DFT results

compound & symmetry & case & method & remark & result & expt. \\
\hline
NiGeTeO$_{6}$ & No. 149 & - & r²SCAN+U & - & total magnetic moment per atom 0.0 Bohr magnetons per atom & - \\
CdAlAsTe & No. 31 & - & r2SCAN meta-GGA & - & atomic volume 28 Å3/atom & - \\
Ba3HfTi2O9 & P-3m1 & (01-12) surface, slab: large & the study of adsorption in HSE06+D4 (starting from r²SCAN's structures) & - & adsorption energy E$_{ads}$ of CO calculated using HSE06 with the D4 dispersion correction -0.44 eV & - \\
CaAg$_{7}$BeIn$_{23}$As$_{16}$Se$_{16}$ & No. 1 & - & HSEsol & - & mass density 5.63 g/cm^3; energy relative to the most stable decomposition products 35 meV per atom & - \\
MgZrO$_{3}$ & No. 148 & - & G0W0 from r²SCAN (with r²SCAN's spin-orbit coupling added) & - & calculated direct QP gap (G₀W₀+SOC) 7.04 eV; calculated offset of the smallest direct gap above the band gap in G0W0 with SOC 0.02 eV & - \\
Y$_{7}$As$_{3}$Se$_{6}$ & No. 148 & - & r2SCAN meta-GGA & another defect is cheaper & formation energy of the most stable exchange antisite pair 11.36 eV & - \\
GeSbS$_{3}$ & No. 148 & neutral Sb vacancy defect (Vac$_{\mathrm{Sb}}$), Sb-rich growth conditions & r²SCAN+rVV10 & - & formation enthalpy 1.7 eV & - \\
HfO2 & Pbca & - & r2SCAN meta-GGA & - & shear modulus G 105 GPa; Young's modulus E 270 GPa & HfO2 (P21/c): shear modulus 109.2 GPa (powder, sonic resonance at room temperature); HfO2 (monoclinic, P21/c): Young's modulus 240 GPa (298 K) \\